Hf3C2 [P-3m1]; LDA; density of states N(E) averaged over approximately EF ± 0.2 eV: 0.452 states/eV per atom
rhombohedral KNbO3 [R3m], +1.5% uniaxial strain along [11-20]; PET-MAD-S 1.6 (machine-learned potential); volume per atom: 13.2 Å³ per atom [measured: unstrained KNbO3 (P4mm): volume 12.98 Å³/atom (diffraction)]
Al3PAs2 [Imm2]; PET-OMat-S (machine-learned potential); volume per atom: 22.6 Å³ per atom
Ga2Cu2Se3S [C2], under 1 GPa pressure; evGW0@r2SCAN; computed direct gap Eg,dir: 1.189 eV [measured: CuGaS0.5Se1.5 (alloy, I-42d) at ambient pressure: optical gap 1.67 eV (absorption)]
Ga4Bi3Sb [P-43m]; MS2 (remark: doubtful: it includes the strain energy of another functional's geometry); alloy formation enthalpy from the F-43m parent compounds GaSb and GaBi: 3.126 meV per atom
IrTa [Pnma]; PBEsol; lowest optical-branch frequency at the BZ center (negative for an imaginary mode): 80.65 1/cm; EPC constant λ: 0.380; average distance an electron travels between collisions at 300 K: 4.449 nm
SnZrS4 [P-3m1], periodic 2/2 multilayer; LDA (VWN); computed band gap Eg: 0.84 eV
GaRuBa2O6 [Fm-3m]; PBEsol (remark: not the ground state); lowest optical-branch frequency at the BZ center (negative for an imaginary mode): 128.4 1/cm
ZrAg5O3 [P31m]; PBEsol; formation energy: -0.79 eV atom⁻¹
HfLi2RbCsSe4 [P2]; vdW-DF2; formation energy: -1.45 eV atom⁻¹
Cu3Au-type LiAu3, in the unit cell of Au3Cu; r2SCAN; lowest optical-branch frequency at the BZ center (negative for an imaginary mode): 87.01 1/cm; EPC constant λ: 0.281; average distance an electron travels between collisions at 300 K: 18.92 nm
GaMnV [I4mm], [001] axis strained uniaxially by +0.75%; LAK; computed band gap Eg: 0.00 eV
ZrSe3 [P21/m], -1.5% biaxial strain in the (001) plane; r2SCAN+D3(BJ); volume per atom: 23.4 Å³ per atom [measured: unstrained ZrSe3 (P21/m): volume 23.74 Å³/atom (diffraction)]
L12 Cu3Fe; PBEsol (remark: not the ground state); lowest optical-branch frequency at the BZ center (negative for an imaginary mode): 160.2 1/cm
As4S5 [P21/m]; r2SCAN+D3(BJ); formation energy: -0.22 eV atom⁻¹
PtAs2 [C2/c]; LDA; arithmetic mean of the Voigt and Reuss shear moduli: 55.44 GPa; VRH Young's modulus: 142.6 GPa; isotropic Poisson ratio (VRH): 0.286; longitudinal wave velocity of the polycrystalline aggregate: 4.309 km s⁻¹; polycrystalline shear wave velocity: 2.359 km s⁻¹